Computed values

monoclinic aluminium sulphide (Cc, monoclinic); DFT-r2SCAN; calculated E_g^dir: 3.493 eV [experiment: Al2S3 (P61): band gap 4.1 eV]
orthorhombic MoS₈V₂W (Pmm2, orthorhombic), -1.5% biaxial strain in the (010) plane; PBE+D3(BJ); lattice parameter along the a axis: 3.097 Å; b: 11.85 Å; c-axis length: 5.370 Å; volumetric mass density: 5.380 g/cm3; mean NN distance: 2.343 Å; shortest Mo–neighbor distance in the first coordination shell: 2.376 Å
tetragonal Br₂Li₄Se₂Sr (P4/mmm, tetragonal), -0.75% uniaxial strain along [110]; HSE06@PBE; calculated E_g^dir: 3.718 eV
hexagonal NbS₄V (P6̄m2, hexagonal), -1.2% biaxial strain in the (0001) plane; optB86b-vdW; calculated band gap: 0.00 eV
trigonal dititanium carbide (R3̄m, rhombohedral); DFT (LDA); density of states within about 0.2 eV of the Fermi energy: 0.608 states/eV per atom; avg. Fermi velocity v_F: 2.936 10⁵ m/s
trigonal C₆NbSi₅ (P3m1, trigonal), -1.6% biaxial strain in the (0001) plane; DFT-PBE; density of states within about 0.4 eV of the Fermi energy: 0.203 states/eV per atom
BaSrMn2O6 (P-6m2), spins ferromagnetic; DFT-PBE; largest atomic spin magnetic moment: 2.724 μ_B
CdZnO2 (R-3m); DFT-PBEsol (remark: doubtful: it includes the strain energy of another functional's geometry); relative energy E_rel (reference: Pmc21 structure): 51.06 meV atom⁻¹
Pd2GeSi (Pmc21), -1% uniaxial strain along [001]; MACE-MPA-0 (machine-learned potential); strain energy per atom: 0.673 meV atom⁻¹; σ (uniaxial, tension positive): -1.393 GPa
trigonal CoMnNi (P3m1, trigonal), on the lattice of CoPtNi; DFT-PBEsol (remark: doubtful); net magnetization: 1.81 μB per atom
orthorhombic strontium hafnium oxide (Amm2, orthorhombic); GLLB-SC; calculated E_g^dir: 7.050 eV [experiment: SrHfO3 (Pnma): band gap 6.1 eV (film, spectroscopic ellipsometry)]
In2PBr (Pmn21), +1.5% uniaxial strain along [100]; r2SCAN+rVV10; calculated E_g^dir: 1.088 eV